| formula | symmetry | case | theory | remark | result | expt. |
|---|---|---|---|---|---|---|
| 1:2 ordered perovskite barium magnesium niobate | - | pressurized to 5 GPa | r2SCAN | - | calculated band gap E$_g$ 3.32 eV | - |
| LiCrS2 | C2/m | - | PBEsol | doubtful | average electron effective mass 0.67 m_e | - |
| Cd2AsBr | P3m1 | on the lattice of Cd2AsI | B3LYP | - | calculated band gap E$_g$ 0.46 eV | - |
| ScB3N4 | Imm2 | - | r2SCAN+rVV10 | - | average DOS within approximately ±0.2 eV of the Fermi level 0.076 states/eV per atom | - |
| Hg5S2Se2Te | I-4m2 | Imm2 order with 57% unlike pairs | PBE | - | ΔE relative to the Imm2 ordered structure (29% unlike pairs) -1.135 meV atom⁻¹ | - |
| orthorhombic CuCo$_2$Ni | Pmm2, orthorhombic | - | PBE | - | net magnetic moment μ 0.98 μ_B/atom | - |
| rhombohedral CuBiF$_4$ | R$\bar{3}$m, rhombohedral | pressurized to 10 GPa | PBE | - | calculated minimum direct energy gap 1.095 eV | - |
| rhombohedral bismuth ferrite | R3c, rhombohedral | pressurized to 2 GPa | r2SCAN | - | volume per atom 12.2 Å³ per atom | BiFeO3 (R3c) at ambient pressure: volume 12.46 Å³/atom (298 K, diffraction) |
| cubic Rb$_2$LiMoF$_6$ | Fm$\bar{3}$m, cubic | same cell size and shape as Cs$_2$LiMoF$_6$ | r2SCAN | - | maximum spin magnetic moment on a single atom 2.507 μ_B | - |
| monoclinic Sn$_4$SSe$_7$ | C2, monoclinic | - | PBE | - | E$_f$ -0.31 eV atom⁻¹ | - |
| tetragonal SrCaSn$_2$O$_6$ | P4/mmm, tetragonal | - | PBE | - | average electron effective mass 0.20 m_e | - |
| TiCo | Pm-3m | -3% biaxial strain in the (001) plane | MEAM (force field) | not the ground state | strain-induced change in total energy 20.75 meV atom⁻¹; average in-plane stress (tensile positive) -8.058 GPa | - |